Computed values

crystal  space group  case  method  remark  highest spin magnetic moment among all atomic sites [Bohr magnetons]  lab value
HfZr₂SnSe₈  P3̄m1  vanadium dopant on a Hf site, 1/4 substitution  optB88-vdW  -  1.459  -
K2RuO2F4  C2/m  Cl substituting for O, 1 in 8  DFT-r2SCAN  doubtful: differences from other cells or methods may come from unequal k-meshes, smearings or other settings  1.461  -
Cs₃MnH₅  I4/mcm  -  mBEEF  -  4.345  -
Co₃CuAl₂  P4mm  neutral Al-site vacancy (next to 4 Al, 6 Co and 4 Cu), 24-atom host supercell  DFT-HSE06  -  1.961  -
Sr3Ru2O7  Ccce  Bi substituting for Ru, 1 in 8  DFT-HSE06  -  1.324  -
Ge₂Bi₂STe₄  R3m  neutral Ge-site vacancy (next to 3 Te), 36-atom host supercell  DFT (LDA)  -  0.001  -
Zn₂GaNO₂  Cmc2₁  Pb dopant on a Ga site, 1/6 substitution  DFT-r2SCAN  -  0.192  -
(100) tetragonal strontium ferromolybdate surface  I4/m  5.5 Å thick layer  DFT-HSE06  -  3.298  -
ErSeO3Cl  Pnma  (010) surface, 10.4 Å film  DFT-PBEsol  -  2.857  -
Rb₂MnF₅  P4/mmm  -  r2SCAN+rVV10  -  3.402  ordered moment 3.3 μB (for Mn, give or take 0.1, by neutron diffraction, on a powder)
K₂NaAg₃C₆N₆  P3̄1m  neutral N-site vacancy, 36-atom host supercell  PBEsol+D3(BJ)  doubtful: differences from other cells or methods may come from unequal k-meshes, smearings or other settings  1.114  -
HfTe₅ (hafnium pentatelluride)  Cmcm  W dopant on a Hf site, 1/6 substitution  CAM-B3LYP  -  0.100  -